crystal & space group & case & theory & remark & result & measured \\
\hline
SrPtP & P$\bar{6}$m2 & - & r2SCAN+SOC & - & enthalpy of formation -1.22 eV atom⁻¹ & - \\
BaNiGe & P4/nmm & - & MACE-MPA-0 (machine-learned potential) & without LO-TO splitting & ω$_{max}$(Γ) 199 cm⁻¹ & - \\
BeAg2GeTe3Se & P1, No. 1 & on the lattice of BeAg2SnTe3Se & GGA-PBEsol & without LO-TO splitting & ω$_{max}$(Γ) 426 cm⁻¹ & - \\
NaGeAs & P63mc & - & PET-OMAD-S (machine-learned potential) & - & C$_{44}$ 15.80 GPa; polycrystalline Poisson's ratio ν (Hill average) 0.243; polycrystalline longitudinal sound velocity 3.950 km/s; polycrystalline shear wave velocity 2.300 km/s; θ$_{D}$ from elastic constants 266.1 K & - \\
strontium tin oxide & C2/m & - & r²SCAN & without LO-TO splitting & ω$_{max}$(Γ) 704 cm⁻¹ & - \\
2H-gallium monophosphide & - & at 1.5 GPa & GGA-PBEsol & without LO-TO splitting & ω$_{max}$(Γ) 375 cm⁻¹ & GaP (F-43m) at ambient pressure: highest zone-centre phonon 366 cm⁻¹ (300 K, infrared reflectivity) \\
In$_{6}$BiSb$_{2}$Te$_{2}$Se & C2/m & - & PET-MAD-S 1.6 (machine-learned potential) & - & enthalpy of formation -0.27 eV atom⁻¹ & - \\
monoclinic ordered In0.25Ga0.25Al0.5Sb & Cm & - & GGA-PBEsol & - & harmonic average of the effective mass of holes over crystal directions 0.082 m0; Voigt–Reuss–Hill shear modulus 27.11 GPa; Hill-averaged Young's modulus 68.95 GPa; highest Γ-point phonon frequency of the simulation cell 310.8 cm⁻¹; polycrystalline Poisson's ratio ν (Hill average) 0.272; Vickers hardness predicted by an empirical model 4.094 GPa & - \\
TiSi$_{3}$O$_{8}$ & P2/m & - & SCAN+rVV10 & - & calculated bandgap energy 1.58 eV & - \\
Sn$_{3}$SeS$_{5}$ & P3m1 & -0.75% isotropic strain within the (0001) plane & PET-MAD-S 1.6+D3(BJ) (machine-learned potential) & - & E$_{strained}$ − E$_{unstrained}$ 1.320 meV per atom; mean in-plane normal stress in the tension-positive convention -1.208 GPa & - \\
PtAu2 & C2/m & -1.2% uniaxial strain along [100] & HSE & doubtful & E$_{strained}$ − E$_{unstrained}$ 0.296 meV per atom & - \\
In$_{3}$GaP$_{2}$Sb$_{2}$ & C2 & +1% isotropic strain within the (100) plane & r²SCAN & without LO-TO splitting & ω$_{max}$(Γ) 326 cm⁻¹ & - \\
RbMoTeO$_{6}$ & P312 & - & HSE & - & DOS near E$_{F}$ (about ±0.2 eV) 0.167 states/eV per atom & - \\
tetragonal PbTiO3 & P4mm & -2.4% uniaxial strain along [100] & HSE & - & calculated direct gap E$_{g}$,dir 3.803 eV & - \\
cubic Sr2ScRuO6 & Fm-3m & - & rMS-RPBEl & not the ground state & magnetization M 0.30 μB per atom & - \\
Mg3BN3 & P4/mmm & -3% biaxial strain in the (001) plane, other dimensions held & HSE & - & calculated bandgap energy 1.50 eV & - \\